| formula | symmetry | functional | remark | result | measured |
|---|---|---|---|---|---|
| Ba₃NiNb₂O₉ | P6₃/mmc | PBEsol | - | highest magnetic moment on any atom 1.55 μ_B; magnetization 0.00 T; energy of the lowest non-ferromagnetic order relative to the ferromagnetic state -2 meV per magnetic atom | Ba3NiNb2O9 (P-3m1): saturation moment per atom = 0.1467 μB (polycrystal, in a saturating field, 1.4 K, high-field DC magnetization); Ba3NiNb2O9 (P-3m1): ordered moment = 1.81 μB (for Ni, 2 K, neutron powder diffraction) |
| Ba₃RuO₅ | P4/mmm | r²SCAN | the magnetic order is undecided | highest magnetic moment on any atom 1.11 μ_B; magnetization 0.16 T; absolute spin polarisation at the Fermi level 90 %; energy of the lowest non-ferromagnetic order relative to the ferromagnetic state 0.0 meV per magnetic atom | - |
| Ag12RuO4(PO4)3 | F222 | r²SCAN | - | highest magnetic moment on any atom 1.23 μ_B; magnetization 0.08 T | - |
| KMnO₂ | Cmcm | r²SCAN+U | - | highest magnetic moment on any atom 3.19 μ_B; magnetization 0.00 T; energy of the lowest non-ferromagnetic order relative to the ferromagnetic state -53 meV per magnetic atom | - |
| infinite-layer BaCuO₂ | - | r²SCAN+U | - | highest magnetic moment on any atom 0.52 μ_B; magnetization 0.00 T; energy of the lowest non-ferromagnetic order relative to the ferromagnetic state -105 meV per magnetic atom | - |
| Mn8Pt7Be | I4/mmm | r²SCAN | - | highest magnetic moment on any atom 3.94 μ_B; magnetization 0.00 T; absolute spin polarisation at the Fermi level 0.00 %; energy of the lowest non-ferromagnetic order relative to the ferromagnetic state -134 meV per magnetic atom | - |
| SrLaPrCo₂ThO₈ | P4mm | HSE06 | 4f moments left out | highest magnetic moment on any atom 2.51 μ_B; magnetization 0.00 T; energy of the lowest non-ferromagnetic order relative to the ferromagnetic state -96 meV per magnetic atom | - |
| GdCuGaGe₂₄Si₃₂P₅ | P1 | r²SCAN | the magnetic order is undecided | highest magnetic moment on any atom 6.99 μ_B; magnetization 0.06 T; energy of the lowest non-ferromagnetic order relative to the ferromagnetic state 0.0 meV per magnetic atom | - |